Simulation summary

Sn3GeSi2N8 (space group Imm2), +3.38% shear deformation between [001] and [010]
functional: mBJ
harmonic mean of the directional hole effective masses: 0.934 m0

ordered Ge0.5Si2.5N4 (space group R-3m), at 6 GPa
functional: PBE
theoretical lowest direct bandgap: 2.478 eV

ordered Ga0.75Al0.25As (space group Amm2), [001] axis strained uniaxially by -1.5%
functional: PBE
longest Ga–neighbour distance in the first coordination sphere: 2.495 angstrom
mean transverse normal strain: 0.481 %

rhombohedral BiAlO3, [0001] axis strained uniaxially by -1.2%
functional: GLLB-SC
CBM effective mass: 0.43 m0

Lu2CoIn3 intermetallic (space group P6_3/mmc), opposite spins on successive (0001) layers
functional: PBEsol
theoretical band-gap energy: 0.00 eV

CoAlCu2 intermetallic (space group P4mm)
functional: PBEsol
electronic DOS in a window of about ±0.2 eV centered on the Fermi energy: 0.507 states/eV per atom
average Fermi velocity: 3.655 10⁵ m/s
spin polarization P close to the Fermi level: 10.57 %
highest spin moment of any atom: 0.248 μ_B
Drude ħω_p (rms average over x, y and z): 4.432 eV
ħω_p,ab: 4.716 eV

W4S5Te3 (space group Cm), -3.6% biaxial strain in the (100) plane
functional: MACE-MPA-0+D3(BJ) (machine-learned potential)
strain energy: 34.42 meV per atom
average in-plane normal stress (+ tensile, − compressive): -7.700 GPa

LiHZnP2O7 (space group P-1)
functional: PBE
mass density: 3.197 g/cm^3
avg. NN distance rNN: 1.534 angstrom
lattice constant a: 6.414 angstrom
b: 6.421 angstrom
cell length c: 6.862 angstrom
mean bond length between the Li site and its 9 nearest neighbours: 2.477 angstrom

Ga2AsN (space group Cm)
functional: PBEsol
volume: 16.1 Å³/atom

β-tetrabromogermane, at 1 GPa
functional: r2SCAN+D3(BJ)
lattice constant a: 9.790 angstrom
b: 6.556 angstrom
cell length c: 9.885 angstrom
mass density: 4.195 g/cm^3
avg. NN distance rNN: 2.277 angstrom
shortest center-to-vertex distance in the Br coordination polyhedron: 2.275 angstrom
measured: GeBr4 (P21/c): a = 10.183, b = 6.779, c = 10.292 Å (single crystal, 93 K, single-crystal X-ray diffraction, on the paper's own axes)

sodium barium chromium oxide (NaBa4CrO6) (space group Cmcm)
functional: r2SCAN
magnetization M: 0.25 μB/atom

InGa4As5 (space group R3m), at 8 GPa
functional: HSE06
theoretical lowest direct bandgap: 1.495 eV
measured: Ga0.8In0.2As (alloy, F-43m): band gap = 1.13 eV (film, 300 K, direct; epitaxial single crystal on (100) GaAs, n = 1e17-1e18 cm-3, electroreflectance)

CuCo6Ni5 intermetallic (space group P3m1)
functional: EAM (force field)
volume: 11.1 Å³/atom

GeSi2N4 (space group P2_1/m), -1% equibiaxial strain in (010)
functional: PBEsol
lattice constant a: 7.670 angstrom
b: 2.978 angstrom
cell length c: 7.695 angstrom
mass density: 4.018 g/cm^3
avg. NN distance rNN: 1.740 angstrom
shortest center-to-vertex distance in the Si coordination polyhedron: 1.721 angstrom

Al2NP (space group R3m)
functional: PBEsol
remark: without LO-TO splitting
highest phonon wavenumber at q = 0 (without LO–TO splitting): 641 1/cm

sodium copper oxide (NaCuO) (space group I4/mmm), +1% equibiaxial strain in (001)
functional: PBEsol
volume: 15.2 Å³/atom
measured: unstrained NaCuO (I4/mmm): volume = 15.27 Å³/atom (diffraction)

Cu2InGaO4 (space group P-3m1), +2.4% biaxial strain in the (10-10) plane, other dimensions held
functional: HSE03
theoretical lowest direct bandgap: 2.203 eV

HfSnS2Se2 (space group P3m1)
functional: PBEsol
remark: doubtful: it includes the strain energy of another functional's geometry
ΔEf: -0.93 eV/atom

Sr2NiB2O6 (space group P21/c)
functional: PBE+U
magnetization M: 0.18 μB/atom

γ-titanium monoaluminide (space group P4/mmm)
functional: SevenNet-0 (machine-learned potential)
elastic stiffness coefficient c44: 40.63 GPa
Hill-averaged Poisson ratio: 0.398
aggregate compressional wave velocity VP: 6.152 km/s
polycrystalline transverse sound velocity: 2.535 km/s
Debye temperature from elastic constants: 337.5 K
measured: TiAl (γ, P4/mmm): Poisson's ratio = 0.238

InAl2P2N (space group P3m1)
functional: PBEsol
ΔEf: -0.27 eV/atom

HgZnSeTe (space group P3m1)
functional: Stillinger-Weber (force field)
volume: 27.7 Å³/atom

cadmium beryllium telluride (CdBe3Te4) (space group P-43m)
functional: SevenNet-l3i5 (machine-learned potential)
arithmetic mean of the Voigt and Reuss shear moduli: 21.79 GPa
Young's modulus (Voigt–Reuss–Hill average): 56.14 GPa
elastic stiffness coefficient c11: 63.70 GPa
elastic stiffness coefficient c12: 34.32 GPa
elastic stiffness coefficient c44: 28.39 GPa
Hill-averaged Poisson ratio: 0.288

Mg2SO (space group P4/mmm), -0.5% equibiaxial strain in (001)
functional: PBEsol
strain energy: 0.531 meV per atom
average in-plane normal stress (+ tensile, − compressive): -1.125 GPa